Compound	Space group	Case	Functional	Remark	Result	experimental value
NpP (neptunium monophosphide)	Pm-3m	-	DFT (r2SCAN)	-	net magnetization 1.97 μ_B/atom	-
MoMnIrGe	F-43m	uniaxially strained by +2% along [001], zero transverse strain	DFT (r2SCAN)	doubtful	uniaxial normal stress (compression negative) 5.802 GPa	-
Ca<sub>3</sub>Ag<sub>2</sub>In	P4/mmm	-	hybrid DFT (HSE06)	without LO-TO splitting	highest Γ-point phonon frequency 177 1/cm	-
ordered Ba<sub>0.5</sub>Ca<sub>0.5</sub>Cu<sub>2</sub>O<sub>3</sub>	Pmm2	-	MACE-MPA-0 (machine-learned potential)	-	formation enthalpy -1.44 eV atom⁻¹	-
TiSeS<sub>4</sub>	P2/m	-1.2% equibiaxial strain in (100)	DFT (r2SCAN)	-	onset of the high-absorption region (α ≥ 10/μm) 1.137 eV; reflectance R at λ = 589 nm 32.55 %; refractive index at 589 nm 2.830; k at 589 nm 1.454; refractive index at 193 nm 0.938; k at 193 nm 2.224	-
C<sub>16</sub>F<sub>8</sub>I<sub>2</sub>	P2<sub>1</sub>/c	-	PET-MAD-S 1.6+D3(BJ) (machine-learned potential)	-	mean atomic volume 15.1 Å^3/atom	volume 15.33 Å³/atom (123 K, diffraction)
ordered LiVSe<sub>1.5</sub>S<sub>0.5</sub>	P3m1	same cell size and shape as Li<sub>2</sub>Nb<sub>2</sub>Se<sub>3</sub>S	DFT (LDA)	doubtful: the gap is so narrow that the bands may be crossed or inverted	theoretical VBM–CBM gap 0.08 eV	-
Sn<sub>2</sub>H<sub>2</sub>Cl<sub>4</sub>	P2<sub>1</sub>/c	-	rVV10	-	mean atomic volume 24.5 Å^3/atom	-
NaYbSe<sub>2</sub>	P6<sub>3</sub>/mmc	-	PET-OMat-S (machine-learned potential)	-	c<sub>44</sub> 9.61 GPa; isotropic Poisson ratio (VRH) 0.296; longitudinal acoustic velocity (polycrystalline average) 3.417 km/s; transverse sound velocity v<sub>t</sub> of the polycrystalline aggregate 1.840 km/s; Debye temperature (elastic) 207.3 K	-
RuSn<sub>2</sub>	I4/mcm	-	r²SCAN-L	-	mean atomic volume 19.9 Å^3/atom	volume 19.37 Å³/atom (diffraction)
FeAu2In	Pmmm	+3% uniaxial strain along [100], other dimensions held	PET-OMat-S (machine-learned potential)	-	strain energy 7.155 meV/atom; uniaxial normal stress (compression negative) 4.130 GPa	-
LuZrInAl	P4mm	-	hybrid DFT (HSE06)	-	theoretical VBM–CBM gap 0.00 eV	-